Computed values

PBEsol gives the La-Cu-Ga-Al compound LaCuGa2Al4 (P4/mmm) (in the LaAuGa2Al4 lattice) an electronic density of states near the Fermi level (within about 0.2 eV) of 0.278 states/eV per atom. PBEsol gives Ag (Fm-3m) (+1.6% uniaxial strain parallel to [111]) an electronic density of states near the Fermi level (within about 0.2 eV) of 0.263 states/eV per atom, a ⟨vF⟩ of 14.16 10⁵ m/s, a direction-averaged Drude plasma frequency of 9.160 eV, an unscreened plasma energy in the basal plane of 9.181 eV, a c-axis Drude plasma frequency of 9.119 eV and a directionally averaged resistivity–mean free path product of 8.417 10⁻¹⁶ Ω m². When unstrained Ag (Fm-3m) is measured, the plasma energy is 9 eV, the plasma energy is 8.9 eV (Drude fit to optical data) and the plasma energy is 9.2 eV (Drude plasma energy). HSE06+D3(BJ) gives ZrTiTe4 (zirconium titanium telluride) (C2/m) (pressure: 2 GPa) an electronic density of states near the Fermi level (within about 0.2 eV) of 0.228 states/eV per atom. HSE06 predicts that HfZrRu2Sb2 (P-4m2) (+2.4% uniaxial strain along [110], other dimensions held) has an electronic density of states near the Fermi level (within about 0.2 eV) of 1.029 states/eV per atom, an energy difference ΔE with respect to the unstrained lattice of 8.121 meV/atom and a uniaxial normal stress (compression negative) of 5.206 GPa. HSE06 gives the Fe-Pd-Al compound FePdAl2 (P4/mmm) an electronic density of states near the Fermi level (within about 0.2 eV) of 0.170 states/eV per atom, a ⟨vF⟩ of 7.723 10⁵ m/s, an isotropic shear modulus μ (Hill approximation) of 107.4 GPa, a Hill-averaged Young's modulus of 269.9 GPa, an elastic stiffness constant C11 of 302.9 GPa and an elastic stiffness constant C12 of 145.2 GPa. r²SCAN+D3(BJ) predicts that In3Te4 (R-3m) (+1% biaxial strain in the (0001) plane, other dimensions held) has an electronic density of states near the Fermi level (within about 0.2 eV) of 0.204 states/eV per atom, an energy difference ΔE with respect to the unstrained lattice of 1.977 meV/atom and a mean in-plane stress (negative in compression) of 0.956 GPa. PBEsol predicts that GeIn2O (I-42d) has an electronic density of states near the Fermi level (within about 0.2 eV) of 0.109 states/eV per atom, an isotropic shear modulus μ (Hill approximation) of 16.63 GPa, a Hill-averaged Young's modulus of 46.14 GPa, an elastic stiffness constant C11 of 74.07 GPa, an elastic stiffness constant C12 of 62.81 GPa and an elastic stiffness constant C13 of 62.26 GPa. vdW-DF-cx gives AsGa2InN2 (P3m1) (pressure: 10 GPa) an electronic density of states near the Fermi level (within about 0.2 eV) of 0.095 states/eV per atom.